| crystal | symmetry | system | lab value | functional | remark | result |
|---|---|---|---|---|---|---|
| tetragonal BeHgSe2 | #122 | - | - | HSE06 | - | computed smallest direct band-gap energy Eg,dir 1.89 eV; computed band gap with SOC 1.78 eV; density 6.85 g/cm3; energy relative to competing phases 34 meV per atom |
| trigonal Ga4CoN5 | #156 | (0001)-oriented surface | - | r2SCAN | - | E_surf 2.14 J m⁻² |
| orthorhombic Lu3AsSeS | #44 | - | - | r²SCAN+rVV10 | - | shear modulus of elasticity 58 GPa; Young's modulus of elasticity 145 GPa |
| niobium trisulfide-I | #2 | - | band gap 1.0 eV (photoconduction edge) | HSE06+D3 | - | computed band gap 0.97 eV |
| triclinic SnGa3CdP5 | #1 | (111)-oriented surface | - | r²SCAN+rVV10 | - | E_surf 1.05 J m⁻² |
| tetragonal zinc cobaltite (ZnCo2O4) | #91 | - | - | Boltzmann equation in r²SCAN | without scattering by spins | max-to-min anisotropy ratio of the phonon thermal conductivity at room temperature from r²SCAN BTE calculations 1.09; κ_lat along the lowest-conductivity axis (T = 300 K, BTE, r²SCAN) 15.02 W/m·K; mean κ_lat at room temperature obtained by solving the phonon Boltzmann equation with r2SCAN force constants 15.45 W/m·K |
| tetragonal AlZnCdCuTe4 | #82 | - | - | DD-r²SCANH with spin-orbit coupling | - | computed band gap 1.96 eV |
| Cd2SnSiAs4 | I-4 | - | - | r²SCAN+rVV10 | - | κph,a (300 K, r2SCAN BTE) 6.20 W/m·K; lattice thermal cond. κ_latt ∥ b (T = 300 K, r2SCAN, Boltzmann eq.) 6.20 W/m·K; c-axis κ_lat at room temperature from first-principles Boltzmann transport (r²SCAN) 5.70 W/m·K; r2SCAN BTE mean free path Λ50 at 50% thermal conductivity accumulation at room temperature 214.5 nm; average lattice thermal conductivity κL at room temperature without isotope scattering (Boltzmann transport equation, r2SCAN) 6.11 W/m·K; four-phonon (4ph) share of scattering among the phonons responsible for heat transport at room temperature from the Peierls–Boltzmann equation in r2SCAN 14.6 % |
| cubic Mn2NiSe4 | #227 | - | - | r2SCAN | - | bulk modulus B 67 GPa |
| hexagonal FeCa6N5 | #193 | - | - | r2SCAN | - | average volume per atom 17.0 Å3/atom |
| HfN | P63/mmc | wavelength: 633, thickness: 10 | HfN (Fm-3m): plasma energy 8.01 eV (film, 295 K, Drude-Lorentz fit to published optical spectra) | PBEsol, from the optical spectrum | - | intraband plasma energy ħω_p 4.35 eV |
| cubic Lu3CaCO3 | #214 | - | - | r²SCAN, from the optical spectrum | - | intraband plasma energy ħω_p 3.64 eV |
| tetragonal AlZn2Ti | #123 | - | - | r2SCAN | - | density 5.79 g/cm3; energy relative to competing phases -13 meV per atom; crystal binding energy relative to isolated atoms 3.16 eV/atom; DOS at the Fermi level 0.35 per eV per atom |
| tetragonal Ir4CaB4 | #86 | - | - | PBEsol | - | net magnetic moment μ 0.00 μB per atom |
| monoclinic Al2Si2O7 | #14 | (001)-oriented surface | - | r2SCAN | - | E_surf 0.99 J m⁻² |
| rhombohedral ScMgS2 | #166 | - | - | r2SCAN | - | net magnetic moment μ 0.00 μB per atom |
| wurtzite AlAs | P63mc | - | AlAs (zinc blende, F-43m): band gap 2.15 eV (300 K, indirect) | DD-r²SCANH with spin-orbit coupling | - | computed band gap 2.58 eV |
| orthorhombic cobalt monoboride (CoB) | #62 | - | - | r2SCAN | - | shear modulus of elasticity 165.1 GPa; Young's modulus of elasticity 424 GPa |
| Au3AsS3 | P-43m | - | - | phonons at Γ and the response to a field (r²SCAN+rVV10) | - | static dielectric constant εs (AMSET input) 5.5; ħω_po 24 meV |
| hexagonal Zn2Mo | #194 | (11-23)-oriented surface | - | PBEsol | - | E_surf 2.18 J m⁻² |
| CaTi4(PO4)6 | R-3 | - | - | r2SCAN | - | density 2.96 g/cm3; energy relative to competing phases -20 meV per atom; crystal binding energy relative to isolated atoms 5.97 eV/atom |
| monoclinic La4O10 | #12 | - | - | HSE06 | - | computed band gap 1.46 eV |
| monoclinic CuTeSeI | #14 | temperature: 300 | - | Boltzmann equation in PET-MAD, on a structure that the potential relaxed and DFT didn't | - | average κL at room temperature (MLIP, BTE) 0.95 W/m·K; MLIP-BTE lattice thermal conductivity κL in the best-conducting direction at room temperature 1.27 W/m·K; κL along the lowest-κ direction at room temperature (MLIP, BTE) 0.37 W/m·K; max/min LTC anisotropy at room temperature (MLIP-BTE) 3.44; average isotopically pure lattice thermal conductivity at room temperature (BTE, machine-learning potential) 0.96 W/m·K; average phonon linewidth as a percentage of frequency at room temperature from a BTE calculation with a machine learning potential (MLP) 2.99 % |
| Mg7ZnO8 | P4/mmm | - | - | r2SCAN | - | energy relative to competing phases 12 meV per atom |